rhombohedral AlZr$_2$N in R$\bar{3}$m, rhombohedral, lattice fixed to that of Ti$_2$AlN by BLYP → density of states within about 0.2 eV of the Fermi level 0.312 states/eV per atom, mean Fermi velocity 5.068 10⁵ m/s
trigonal Ga$_2$Pd$_2$MgCa in P$\bar{3}$m1, trigonal by HSE06 hybrid DFT → density of states within about 0.2 eV of the Fermi level 0.314 states/eV per atom
hexagonal AlTi$_4$SiC$_2$ in P$\bar{6}$m2, hexagonal by rSCAN → density of states within about 0.2 eV of the Fermi level 0.380 states/eV per atom
rhombohedral AgCuLa$_2$ in R3m, rhombohedral by mBEEF → density of states within about 0.2 eV of the Fermi level 1.300 states/eV per atom, mean Fermi velocity 1.823 10⁵ m/s
orthorhombic Ga$_2$Ir$_3$B in Pmm2, orthorhombic by DFT-LDA → density of states within about 0.2 eV of the Fermi level 0.294 states/eV per atom
tetragonal Al$_2$CuCo in P4/mmm, tetragonal by LDA+SOC → density of states within about 0.2 eV of the Fermi level 0.548 states/eV per atom, largest spin moment on one atom 0.001 μB
orthorhombic IrRu in Pmma, orthorhombic by HSE06 hybrid DFT → density of states within about 0.2 eV of the Fermi level 0.657 states/eV per atom, mean Fermi velocity 6.462 10⁵ m/s
ScCo2Sn in Fm-3m, +3% biaxial strain in the (001) plane, other dimensions held by LDA (VWN) → density of states within about 0.2 eV of the Fermi level 0.493 states/eV per atom, mean Fermi velocity 3.492 10⁵ m/s, spin polarisation near the Fermi level 58.93 %, largest spin moment on one atom 0.635 μB; vs measured: unstrained ScCo2Sn (Fm-3m): ordered moment 0.55 μB (for Co, magnetization at 5 K)
rhombohedral ZrYP$_2$ in R$\bar{3}$m, rhombohedral by DFT (PBEsol) → density of states within about 0.2 eV of the Fermi level 0.381 states/eV per atom, mean Fermi velocity 6.357 10⁵ m/s, shear modulus (Hill average) 73.59 GPa, Young's modulus (Hill average) 182.8 GPa, elastic constant C11 210.7 GPa, elastic constant C12 57.47 GPa
trigonal Cu$_2$LaSrAs$_2$ in P$\bar{3}$m1, trigonal, lattice fixed to that of SrLaPt$_2$As$_2$ by SCAN → density of states within about 0.2 eV of the Fermi level 0.331 states/eV per atom
hexagonal Pt$_5$W in P$\bar{6}$2m, hexagonal by WC → density of states within about 0.2 eV of the Fermi level 1.077 states/eV per atom
tetragonal MoNbN in P4/nmm, tetragonal, +1% equibiaxial strain in (001) by r2SCAN+rVV10 → density of states within about 0.2 eV of the Fermi level 0.311 states/eV per atom, energy relative to the unstrained cell 5.064 meV/atom, mean in-plane stress, positive in tension 6.549 GPa
cubic PtMoTa$_2$ in Fm$\bar{3}$m, cubic by HSE06 hybrid DFT → density of states within about 0.2 eV of the Fermi level 0.826 states/eV per atom, mean Fermi velocity 4.371 10⁵ m/s
rhombohedral SnSiGe$_2$ in R3m, rhombohedral by TM → density of states within about 0.2 eV of the Fermi level 0.061 states/eV per atom
orthorhombic Rh$_3$AsP in I2$_1$2$_1$2$_1$, orthorhombic, +2.4% equibiaxial strain in (100), other strain components zero by DFT (PBEsol) → density of states within about 0.2 eV of the Fermi level 0.537 states/eV per atom, energy relative to the unstrained cell 24.67 meV/atom, mean in-plane stress, positive in tension 10.75 GPa
tetragonal Ni$_3$Ca$_2$P$_4$ in P$\bar{4}$m2, tetragonal by OFR2 → density of states within about 0.2 eV of the Fermi level 0.465 states/eV per atom
orthorhombic PtTa in Amm2, orthorhombic by AM05 → density of states within about 0.2 eV of the Fermi level 0.812 states/eV per atom
cubic PtZnSb in F$\bar{4}$3m, cubic by mBEEF → density of states within about 0.2 eV of the Fermi level 0.329 states/eV per atom, mean Fermi velocity 9.638 10⁵ m/s
rhombohedral CuV$_2$C in R$\bar{3}$m, rhombohedral, lattice fixed to that of V$_2$RhC by HISS → density of states within about 0.2 eV of the Fermi level 0.547 states/eV per atom, mean Fermi velocity 3.975 10⁵ m/s
MgScAgNi in F-43m, on the lattice of MgScPdNi by r2SCAN meta-GGA → density of states within about 0.2 eV of the Fermi level 0.602 states/eV per atom, mean Fermi velocity 5.755 10⁵ m/s, largest spin moment on one atom 0.000 μB, Drude plasma energy (mean over directions) 5.952 eV, resistivity times mean free path, ρλ (mean over directions) 8.626 10⁻¹⁶ Ω m²
W5Pb in Cmmm by DFT (PBEsol) → density of states within about 0.2 eV of the Fermi level 0.749 states/eV per atom
orthorhombic Mo$_3$NbTaHf in Cmm2, orthorhombic, lattice fixed to that of TiTaNbMo$_3$ by r2SCAN meta-GGA → density of states within about 0.2 eV of the Fermi level 0.821 states/eV per atom, Drude plasma energy (mean over directions) 7.293 eV, resistivity times mean free path, ρλ (mean over directions) 6.543 10⁻¹⁶ Ω m²
tetragonal Sb$_4$AlP$_4$As in I$\bar{4}$m2, tetragonal, lattice fixed to that of In$_4$AlP$_4$As by r2SCAN meta-GGA (remark: doubtful) → density of states within about 0.2 eV of the Fermi level 0.399 states/eV per atom
trigonal ZrHf$_3$N$_2$S$_2$ in P3m1, trigonal, lattice fixed to that of Hf$_3$ZrC$_2$S$_2$ by r2SCAN meta-GGA → density of states within about 0.2 eV of the Fermi level 0.405 states/eV per atom
NiAlGe in F-43m, at 16 GPa by DFT (PBEsol) → density of states within about 0.2 eV of the Fermi level 0.311 states/eV per atom, mean Fermi velocity 9.454 10⁵ m/s
hexagonal Al$_3$In$_2$AuSc$_3$ in P$\bar{6}$2m, hexagonal by TM → density of states within about 0.2 eV of the Fermi level 0.422 states/eV per atom
tetragonal PtGe in P4/nmm, tetragonal by DFT-LDA → density of states within about 0.2 eV of the Fermi level 0.159 states/eV per atom, mean Fermi velocity 8.343 10⁵ m/s
Ni3Sn in P63/mmc, +0.8% biaxial strain in the (10-10) plane by WC → density of states within about 0.2 eV of the Fermi level 0.610 states/eV per atom
tetragonal ZnNiLaGe$_2$ in I$\bar{4}$m2, tetragonal by r2SCAN meta-GGA → density of states within about 0.2 eV of the Fermi level 0.285 states/eV per atom, Drude plasma energy (mean over directions) 3.905 eV, Drude plasma energy (in the basal plane) 4.124 eV, Drude plasma energy (along c) 3.424 eV, resistivity times mean free path, ρλ (mean over directions) 20.34 10⁻¹⁶ Ω m², resistivity times mean free path, ρλ (in the basal plane) 19.30 10⁻¹⁶ Ω m²
hexagonal TiS$_2$ in P6$_3$mc, hexagonal by LDA (VWN) → density of states within about 0.2 eV of the Fermi level 0.214 states/eV per atom
cubic ZnNiAs in F$\bar{4}$3m, cubic by r2SCAN meta-GGA → density of states within about 0.2 eV of the Fermi level 0.435 states/eV per atom, mean Fermi velocity 6.751 10⁵ m/s, Drude plasma energy (mean over directions) 6.302 eV, resistivity times mean free path, ρλ (mean over directions) 9.330 10⁻¹⁶ Ω m²
MgTiNiCu in F-43m by r2SCAN meta-GGA → density of states within about 0.2 eV of the Fermi level 0.797 states/eV per atom, mean Fermi velocity 3.423 10⁵ m/s, Drude plasma energy (mean over directions) 4.480 eV, resistivity times mean free path, ρλ (mean over directions) 9.395 10⁻¹⁶ Ω m²